Simulation summary

| compound | symmetry | method | result | experiment |
|---|---|---|---|---|
| LiPt2P | Fm-3m | r2SCAN | volume 13 Å³ per atom | - |
| orthorhombic As2Se2S | Cmc2_1, No. 36 | HSE06+D3 | net moment 0.0 μB per atom | - |
| monoclinic CsTl2GaF6 | P2_1/m, No. 11 | HSE06 | volume 20 Å³ per atom | - |
| LiBe2(BO3)F2 | R32 | r2SCAN | volume 9 Å³ per atom | - |
| K2EuIO6 | Fm-3m | PBEsol | energy to lift an f electron into the empty bands, in the Hubbard-I limit 7.3 eV | - |
| tetragonal La3LuO4Cl4 | P4mm, No. 99 | HSE06 | calculated band gap 5.9 eV | - |
| tetragonal FeGa2Ge | P4_2/mnm, No. 136 | r2SCAN | volume 16 Å³ per atom | - |
| orthorhombic CaHfO3 (calcium hafnate) | Cmcm, No. 63 | r²SCANh | calculated least direct gap 4.68 eV; density 7.15 g/cm³; energy above competing phases 67 meV/atom | - |
| orthorhombic BiHfTaO6 | Pna2_1, No. 33 | PBEsol | volume 13 Å³ per atom | - |
| cubic Rb2OsSbO6 | Fm-3m, No. 225 | r2SCAN | volume 13 Å³ per atom | - |
| tetragonal MnHfN2 | I4_1/amd, No. 141 | r²SCAN+rVV10 | net moment 1.1 μB per atom | - |
| triclinic Li2C2O4 (lithium oxalate) | P-1, No. 2 | r2SCAN | density 2.17 g/cm³; energy above competing phases 65 meV/atom; cohesive energy 5.43 eV/atom | - |
| monoclinic AgVF7 | C2/m, No. 12 | r²SCAN+U | largest atomic moment 0.42 μB; magnetisation 0.00 T; lead of parallel spins over the best other order -49 meV per magnetic atom | - |
| orthorhombic CsPd2F5 | Imma, No. 74 | r²SCAN+rVV10 | shear modulus 12 GPa; Young's modulus 34 GPa | - |
| tetragonal Fe2O(PO4) | I4_1md, No. 109 | HSE06 | largest atomic moment 3.81 μB; magnetisation 0.00 T; lead of parallel spins over the best other order -51 meV per magnetic atom | Fe2O(PO4) (Pnma): ordered moment = 4.22 μB (for Fe, the larger of two iron sites, at 12.1 K) |
| orthorhombic HfWO5 | Cmcm, No. 63 | PBE | density 5.28 g/cm³; energy above competing phases -8 meV/atom; cohesive energy 7.08 eV/atom | - |